brookite TiO2 [Pbca, orthorhombic], (001) in-plane biaxial strain of -1.2% | GFN1-xTB (tight binding) | volume 9.5 Å³/atom [experimental value: unstrained TiO2 (Pbca): volume 10.72 Å³/atom (diffraction)]
CsCl-type CoFe | r2SCAN+rVV10 | volume 11.3 Å³/atom [experimental value: volume 11.66 Å³/atom (diffraction)]
LaRu2P2 [I4/mmm] | LAK | volume 18.4 Å³/atom
Ba2ZrPbO6 [I4/m] | r2SCAN | volume 15.3 Å³/atom
ordered In0.75Ga0.25P0.75As0.25 [R3m, rhombohedral], (0001) in-plane biaxial strain of +1% | MACE-MPA-0+D3(BJ) (machine-learned potential) | volume 25.5 Å³/atom
ordered Ge0.25Si0.75 [P3m1, trigonal] | LDA | volume 20.3 Å³/atom
CrTaNbC3 [Amm2, orthorhombic], alternating spin-up and spin-down (100) planes | PBEsol | volume 10.3 Å³/atom
ordered W0.5Mo0.5S2 [P-6m2, hexagonal], (0001) in-plane biaxial strain of -1% | rev-vdW-DF2 | volume 17.8 Å³/atom